First-principles data

SrScCuSeTe<sub>2</sub>(110) (No. 63), 7.9 Å thick film by r2SCAN → surface energy 0.50 J/m²
FeRhCu<sub>2</sub>(100) (No. 119), 3.7 Å thick film by PBEsol → E<sub>vac</sub> − E<sub>F</sub> 4.66 eV
half-Heusler lithium magnesium nitride, substitutional Pb on the Li site, 1 of 16 replaced by TASK (remark: doubtful: the moment doesn't fit the electron count, so bands are partly filled on this k-mesh) → total magnetic moment per cell 0.773 Bohr magnetons, maximum site-projected spin moment 0.098 Bohr magnetons
Pd<sub>3</sub>AgCu<sub>4</sub>In<sub>4</sub> (No. 156) by r2SCAN → formation energy -0.19 eV per atom
Au<sub>2</sub>GaSb(110) (No. 122), 6.4 Å thick film by PBEsol (remark: doubtful: the cell's symmetry or starting geometry may have kept it from a lower structure) → surface energy 0.47 J/m²
HgZn<sub>2</sub>Te<sub>3</sub> (No. 8), neutral vacancy on the Zn sublattice, 30-atom cell, μ<sub>i</sub> = μ<sub>i</sub>(pure element) by SevenNet-l3i5 (machine-learned potential) → formation energy 1.38 eV
antiperovskite Ba<sub>3</sub>SnO (No. 221), substitutional H on the O site, 1 of 8 replaced by MACE-MPA-0 (machine-learned potential) → energy of substitution 4.79 eV
MgCdCu2O4 (Cmmm) by PBEsol (remark: doubtful: the cell's symmetry or starting geometry may have kept it from a lower structure) → formation energy -1.14 eV per atom
Rb2PuCl6 (P-3m1), (10-10) surface, 18.8 Å film by HSE06 → net spin moment 0.44 Bohr magnetons per atom
V<sub>4</sub>AgGaC<sub>2</sub>(11-20) (No. 187), 4.3 Å thick film by PBEsol → surface energy 2.72 J/m²
NiCu (No. 12) by LDA → average DOS within approximately ±0.2 eV of the Fermi level 1.042 states/eV per atom, ⟨v<sub>F</sub>⟩ 2.266 10⁵ m/s, spin polarization near the Fermi level -24.41 %, maximum site-projected spin moment 0.159 Bohr magnetons
Hf2SnGeO8 (P2/m), neutral Ge-on-Hf antisite, 24-atom cell by DD-RSH-CAM+SOC → theoretical widest DOS gap near the Fermi level E<sub>F</sub> 4.782 eV, theoretical HOMO-LUMO gap 4.782 eV
TiTcCoSn (F-43m) by HSE06 → theoretical energy band gap 0.77 eV
FeAl3Si2 (Pbcn), Ge substituting for Al (10-fold site), 1 in 12 by PBEsol (remark: doubtful) → average DOS within approximately ±0.4 eV of the Fermi level 0.261 states/eV per atom
Mg<sub>4</sub>AgGa<sub>5</sub>(101) (No. 123), 6.0 Å thick film by r2SCAN (remark: doubtful) → average DOS within approximately ±0.2 eV of the Fermi level 0.300 states/eV per atom
BaCrO4 (I41/amd) by HSE06 → theoretical energy band gap 4.05 eV; vs observed: BaCrO4 (Pnma): band gap 2.63 eV (powder, UV-visible diffuse reflectance)
Mn<sub>2</sub>AlSi(110) (No. 123), 8.1 Å thick film by MS-PBEl (remark: doubtful: it includes the strain energy of another functional's geometry) → surface energy 1.42 J/m²
TaWMo<sub>6</sub> (No. 123), neutral Ta-on-Mo antisite (site 3 of 3), 32-atom cell, μ<sub>i</sub> = μ<sub>i</sub>(pure element) by r2SCAN-L (remark: doubtful: it includes the strain energy of another functional's geometry) → formation energy -0.17 eV
NbIrCo (P63/mmc), (11-20) surface, 8.4 Å film by r2SCAN+rVV10 → average DOS within approximately ±0.2 eV of the Fermi level 0.832 states/eV per atom
TiVGe (Pnma) by PBEsol → average DOS within approximately ±0.4 eV of the Fermi level 0.663 states/eV per atom
V<sub>2</sub>NbTa<sub>2</sub>C<sub>5</sub> (No. 166), neutral vanadium-on-Ta antisite, simulation box of 40 atoms by r2SCAN → mean outward NN displacement Δr around the defect -0.035 Å, maximum host-atom displacement 0.121 Å
SnSeTe(110) (No. 12), 3.8 Å thick film by r2SCAN → E<sub>vac</sub> − E<sub>CBM</sub> 4.64 eV
Ca<sub>3</sub>PdIn<sub>3</sub>Sn<sub>2</sub>(10-10) (No. 189), 19.6 Å thick film by PBEsol (remark: doubtful) → average DOS within approximately ±0.2 eV of the Fermi level 0.456 states/eV per atom
Mo2WAl (P4/mmm) by HSE06 → V/N 15.3 Å^3/atom
CdSbSe2I (C2/m), neutral I vacancy, 30-atom cell by vdW-DF2 → theoretical widest DOS gap near the Fermi level E<sub>F</sub> 1.114 eV, theoretical HOMO-LUMO gap 0.000 eV
CsCdInP<sub>2</sub>(100) (No. 12), 13.7 Å thick film by PBEsol → theoretical energy band gap 0.76 eV
Ag3Cu (P-6m2) by HSEsol → theoretical energy band gap 0.00 eV
PdNi2Zn3 (P4/mmm), (110) surface, 7.8 Å film by r2SCAN → E<sub>vac</sub> − E<sub>F</sub> 4.55 eV
TiCuGa (P-62m) by r2SCAN → average DOS within approximately ±0.4 eV of the Fermi level 0.552 states/eV per atom
zinc telluride (No. 216), substitutional Rh on the Zn site, 1 of 16 replaced by GW (G₀W₀@r2SCAN) (remark: doubtful) → theoretical widest DOS gap near the Fermi level E<sub>F</sub> 0.998 eV; vs observed: undoped ZnTe (F-43m): band gap 2.26 eV (bulk)
MgNi<sub>2</sub>Si<sub>2</sub>(100) (No. 139), 11.4 Å thick film by HSE12s → average DOS within approximately ±0.2 eV of the Fermi level 0.339 states/eV per atom
Cu<sub>2</sub>ZnO<sub>4</sub> (No. 160) by SOGGA → average DOS within approximately ±0.4 eV of the Fermi level 0.721 states/eV per atom